Calculated properties

## K2RhTe2 in Immm
DFT (r2SCAN) results
cell volume per atom: 33 Å^3/atom

## tetragonal Pt5 Si1 Zn1 in P4/mmm
DFT (r2SCAN) results
cell volume per atom: 15 Å^3/atom

## orthorhombic Cs4 I2 Pt1 in Cmmm
DFT (PBE) results
cell volume per atom: 67 Å^3/atom

## ScMoB4 in P6/mmm
DFT (r2SCAN) results
cell volume per atom: 9 Å^3/atom

## CdPdCl6 in R3
DFT (r2SCAN) results
cell volume per atom: 26 Å^3/atom

## FeAsO4 in Cc
r2SCAN+U results
cell volume per atom: 18 Å^3/atom
measured: FeAsO4 (P21/c): volume 12.36 Å³/atom (diffraction)

## trigonal Cl6 Na1 Rb2 Ru1 in P-3m1
r2SCAN+rVV10 results
cell volume per atom: 27 Å^3/atom

## triclinic H6 I8 N2 P4 in P1
r2SCAN+D4 results
cell volume per atom: 28 Å^3/atom

## hexagonal Ba1 Ca2 in P6_3/mmc
DFT (r2SCAN) results
cell volume per atom: 50 Å^3/atom

## tetragonal Cd1 Mn1 O2 in I-42d
r2SCAN+U results
cell volume per atom: 15 Å^3/atom

## cubic Hg1 Mo1 O4 Zn1 in F-43m
DFT (r2SCAN) results
cell volume per atom: 22 Å^3/atom

## tetragonal Cu1 H2 Ti2 in I4/mmm
DFT (r2SCAN) results
cell volume per atom: 10 Å^3/atom

## LaFe2P2 in I4/mmm
r2SCAN+rVV10 results
cell volume per atom: 17 Å^3/atom

## SiB4N5 in Imm2
DFT (PBE) results
cell volume per atom: 14 Å^3/atom

## cubic Cs2 Cu1 F6 Tl1 in Fm-3m
r2SCAN+rVV10 results
cell volume per atom: 18 Å^3/atom

## Bi2B2O3Te3 in R32
r2SCAN+rVV10 results
cell volume per atom: 23 Å^3/atom

## cubic Pt1 Sb1 Tm1 in F-43m
DFT (PBE) results
cell volume per atom: 24 Å^3/atom

## B2 YTl, treated as non-magnetic
DFT (r2SCAN) results
cell volume per atom: 27 Å^3/atom
measured: YTl (Pm-3m): volume 26.39 Å³/atom (diffraction)

## monoclinic Au3 Cs4 Ni1 O1 in Cm
DFT (PBE) results
cell volume per atom: 38 Å^3/atom

## trigonal F2 Li1 Na1 in P-3m1
DFT (r2SCAN) results
cell volume per atom: 10 Å^3/atom

## tetragonal sodium gadolinium fluoride (NaGdF4) in I4_1/amd
DFT (PBE) results
cell volume per atom: 14 Å^3/atom

## tetragonal Al1 Au1 Pd2 in P4/mmm
DFT (r2SCAN) results
cell volume per atom: 15 Å^3/atom

## MnVO3 in Cc
r2SCAN+U results
cell volume per atom: 10 Å^3/atom

## CsCl-type ScCd
DFT (r2SCAN) results
cell volume per atom: 22 Å^3/atom